Formula	Space group	System	observed	Method	Remark	Result
L10 FePt	P4/mmm	+2% uniaxial strain along [100]	-	PBEsol	without LO-TO splitting	top zone-centre optical mode 238 cm⁻¹
ZrSn2	I4/mcm, tetragonal	fixed NbSn2 cell	-	r²SCAN	-	average DOS within approximately ±0.2 eV of the Fermi level 0.696 states/eV per atom
TiVS4	P2/m, monoclinic	fixed HfVS4 cell	-	BEEF-vdW	doubtful: it relaxed to a cell whose proportions differ from the given one's by over 8%	average DOS within approximately ±0.2 eV of the Fermi level 0.531 states/eV per atom; DOS spin polarization near E_F 94.93 %; maximum local spin moment 1.093 Bohr magnetons
RbCd4P2As	R-3m, rhombohedral	+1% equibiaxial strain in (0001)	-	PBEsol	-	strain energy E_s 1.661 meV per atom; avg. in-plane stress (+ = tension) 1.024 GPa
PdAuCu2	R3m, rhombohedral	-	-	r²SCAN+rVV10	-	ΔH_f -0.01 eV per atom
alpha-quartz GeO2	-	+1.5% equibiaxial strain in (0001)	unstrained GeO2 (P3121): highest zone-centre phonon 960 cm⁻¹ (Raman)	PBEsol	without LO-TO splitting	top zone-centre optical mode 905 cm⁻¹
YAlO3	P3m1, trigonal	-	-	WC	-	effective mass of electrons 0.39 m_e
CdAlAsS	R3m, rhombohedral	-	-	PBEsol	-	θ_D from the mean sound velocity 295.0 K